First-principles data

At the r²SCAN level, Hf2 La2 O7 [Cmc2_1] shows an elastic tensor component C44 of 23.1 GPa, an elastic tensor component C55 of 93.4 GPa and an elastic tensor component C66 of 77.8 GPa. At the r²SCAN level, Na4MgSi2Se6 [C2] shows an elastic tensor component C46 of 2.6 GPa. At the r²SCAN+rVV10 and r²SCAN level, Be1 Te2 Zn1 [Pmn2_1] shows an elastic tensor component C11 of 101 GPa, an elastic tensor component C12 of 38.7 GPa, an elastic tensor component C13 of 24.4 GPa, an elastic tensor component C22 of 105 GPa, an elastic tensor component C23 of 26.5 GPa and an elastic tensor component C33 of 119 GPa. At the r²SCAN level, Nb2Ru3Si2 [R3m] shows an elastic tensor component C11 of 390 GPa, an elastic tensor component C12 of 165 GPa, an elastic tensor component C13 of 165 GPa, an elastic tensor component C33 of 366 GPa, an elastic tensor component C44 of 93.5 GPa and an elastic tensor component C14 of -2.0 GPa. According to r²SCAN and HSE06, Ba1 O6 Rh1 Te1 [P312] has an elastic tensor component C11 of 199 GPa, an elastic tensor component C12 of 106 GPa, an elastic tensor component C13 of 55.9 GPa, an elastic tensor component C33 of 115 GPa, an elastic tensor component C44 of 34.0 GPa and an elastic tensor component C15 of -15.9 GPa. According to r²SCAN+rVV10 and r²SCAN, Cd1 Hg2 Mg1 Te4 [I-42m] has an elastic tensor component C11 of 52.2 GPa, an elastic tensor component C12 of 37.2 GPa, an elastic tensor component C13 of 36.7 GPa, an elastic tensor component C33 of 51.2 GPa, an elastic tensor component C44 of 18.9 GPa and an elastic tensor component C66 of 19.2 GPa. According to r²SCAN+rVV10 and r²SCAN, Ba2 Bi2 Ca1 [Cmc2_1] has an elastic tensor component C44 of 12.1 GPa, an elastic tensor component C55 of 19.8 GPa and an elastic tensor component C66 of 21.2 GPa. At the r²SCAN level, SrCa3Sn4O12 [Pm] shows an elastic tensor component C44 of 98.1 GPa, an elastic tensor component C55 of 88.9 GPa, an elastic tensor component C66 of 81.9 GPa, an elastic tensor component C15 of -4.0 GPa, an elastic tensor component C25 of -0.3 GPa and an elastic tensor component C35 of -1.5 GPa. According to r²SCAN+rVV10 and r²SCAN, Si1 Te2 [I-42d] has an elastic tensor component C11 of 40.0 GPa, an elastic tensor component C12 of -0.6 GPa, an elastic tensor component C13 of 20.6 GPa, an elastic tensor component C33 of 30.6 GPa, an elastic tensor component C44 of 24.0 GPa and an elastic tensor component C66 of 8.5 GPa. At the r²SCAN level, Lu2 O7 Si2 [P4_32_12] shows an elastic tensor component C11 of 320 GPa, an elastic tensor component C12 of 104 GPa, an elastic tensor component C13 of 85.9 GPa, an elastic tensor component C33 of 348 GPa, an elastic tensor component C44 of 58.6 GPa and an elastic tensor component C66 of 76.5 GPa. At the r²SCAN+U and PBEsol+U level, Ba1 Mo1 O3 [C222_1] shows an elastic tensor component C11 of 189 GPa, an elastic tensor component C12 of 82.4 GPa, an elastic tensor component C13 of 52.0 GPa, an elastic tensor component C22 of 191 GPa, an elastic tensor component C23 of 71.1 GPa and an elastic tensor component C33 of 124 GPa. At the r²SCAN+rVV10 and r²SCAN level, As1 Ba1 Mg1 P1 Sr1 [Cmc2_1] shows an elastic tensor component C44 of 26.3 GPa, an elastic tensor component C55 of 34.3 GPa and an elastic tensor component C66 of 35.7 GPa. According to r²SCAN, Pr4O4(PO4)Cl [Pmn21] has an elastic tensor component C44 of 55.3 GPa, an elastic tensor component C55 of 33.1 GPa and an elastic tensor component C66 of 27.1 GPa. According to r²SCAN+rVV10 and r²SCAN, Al1 Ba2 S5 Sc1 [Cmc2_1] has an elastic tensor component C44 of 20.4 GPa, an elastic tensor component C55 of 41.1 GPa and an elastic tensor component C66 of 33.9 GPa. According to r²SCAN, BaAg2GeS4 [I222] has an elastic tensor component C44 of 16.8 GPa, an elastic tensor component C55 of 18.6 GPa and an elastic tensor component C66 of 23.4 GPa. According to r²SCAN, Ga5 La3 O14 Si1 [P3] has an elastic tensor component C15 of -6.2 GPa. According to r²SCAN, Al1 Ga1 S5 Sr2 [Cmc2_1] has an elastic tensor component C44 of 27.9 GPa, an elastic tensor component C55 of 34.0 GPa and an elastic tensor component C66 of 34.6 GPa. Experiment gives AgGaS2 (I-42d) a C11 of 86.5 GPa (chalcopyrite), a C12 of 56 GPa (average of published measurements), a C13 of 59.2 GPa (tetragonal, single crystal, 298 K), a C33 of 75.8 GPa (chalcopyrite, Brillouin scattering), a C44 of 24.9 GPa (average of published measurements) and a C66 of 30.8 GPa (tetragonal, single crystal, 298 K). At the r²SCAN level, chalcopyrite AgGaS2 [I-42d] shows an elastic tensor component C11 of 90.4 GPa, an elastic tensor component C12 of 60.7 GPa, an elastic tensor component C13 of 59.7 GPa, an elastic tensor component C33 of 79.4 GPa, an elastic tensor component C44 of 23.6 GPa and an elastic tensor component C66 of 32.9 GPa. At the r²SCAN+U and HSE06 level, Sr2MnGaO5 [Ima2] shows an elastic tensor component C44 of 67.4 GPa, an elastic tensor component C55 of 66.6 GPa and an elastic tensor component C66 of 71.2 GPa. According to r²SCAN+rVV10 and r²SCAN, Ga4 Se7 Sn1 [Pc] has an elastic tensor component C46 of 0.2 GPa. According to r²SCAN+U and HSE06, Cr1 Mn2 O6 Ta1 [R3] has an elastic tensor component C11 of 343 GPa, an elastic tensor component C12 of 156 GPa, an elastic tensor component C13 of 140 GPa, an elastic tensor component C33 of 263 GPa, an elastic tensor component C44 of 102 GPa and an elastic tensor component C14 of -13.0 GPa. According to r²SCAN, As1 Cd1 Ge1 P1 [I2_12_12_1] has an elastic tensor component C44 of 47.3 GPa, an elastic tensor component C55 of 46.4 GPa and an elastic tensor component C66 of 44.7 GPa. According to r²SCAN, Al10 O19 Si2 [Pm] has an elastic tensor component C44 of 84.5 GPa, an elastic tensor component C55 of 68.5 GPa, an elastic tensor component C66 of 58.9 GPa, an elastic tensor component C15 of 9.4 GPa, an elastic tensor component C25 of 12.4 GPa and an elastic tensor component C35 of 23.8 GPa. At the r²SCAN+U and HSE06 level, Ca2Mo3O8 [P63mc] shows an elastic tensor component C11 of 224 GPa, an elastic tensor component C12 of 132 GPa, an elastic tensor component C13 of 87.8 GPa, an elastic tensor component C33 of 123 GPa and an elastic tensor component C44 of 29.2 GPa.